Computed values

Crystal; Symmetry; experiment; Functional; V/N [Å³/atom]
TlFeBr4; Pnna; volume = 33.91 Å³/atom (diffraction); r2SCAN+U+rVV10; 33
ScCe2Li3Se6; C2/m; -; r2SCAN; 24
PuKRb2F6; C2/m; -; r2SCAN+U; 21
FrAmW2O8; P-1; -; r2SCAN+U; 15
Ba5Sr7; C2/m; -; r2SCAN; 59
GaVNbC; P63mc; -; r2SCAN; 13
S4Br2O15; P1; -; r2SCAN+rVV10; 14
ZrRh5In2; I4/mmm; -; r2SCAN; 16
Sn4RuMn; I4/mcm; -; r2SCAN; 21
Y6Ca13F43; R3; -; r2SCAN; 13
GaIrCa; Imma; -; r2SCAN; 18
C18H15ClN2O2S; P-1; -; r2SCAN+rVV10; 10
AuSrSb; I41md; AuSrSb (P63/mmc): volume = 27.40 Å³/atom (diffraction); r2SCAN+rVV10; 28
InTl2CsCl6; R-3; -; r2SCAN+rVV10; 33
Sn6Mn6Sm; P6/mmm; -; r2SCAN; 20
Ga5Y4Si2; P2/m; -; r2SCAN; 21
TbAgPb; P63mc; -; r2SCAN; 25
CrRh4Zn3; P4/mmm; -; r2SCAN; 13
Cs4Sc3PaSe8; R-3m; -; r2SCAN+rVV10; 30
CdCu2Cl4; P-42m; -; r2SCAN; 23
C10H11NO8Zn; P21; -; r2SCAN+rVV10; 9
fcc Li; -; volume = 21.35 Å³/atom (diffraction); r2SCAN; 21
RhPtSb2; P-3m1; -; r2SCAN; 20
PtPb2Cl6; P21/c; -; r2SCAN+rVV10; 25
NpBa6O8; Fm-3m; -; r2SCAN+U; 22
SnCuZr; P63/mmc; -; r2SCAN; 19
SnTe3; P4/mmm; -; r2SCAN+rVV10; 32
Zr2CuZn; P4/mmm; -; r2SCAN; 18
ordered Hf0.75Ti0.25Fe; P4/mmm; -; r2SCAN; 15
In2Pd3Sb; Cmcm; -; r2SCAN; 20
Pd8SnTe2; C2/m; -; r2SCAN; 17
In5Hf3; Cmmm; -; r2SCAN; 22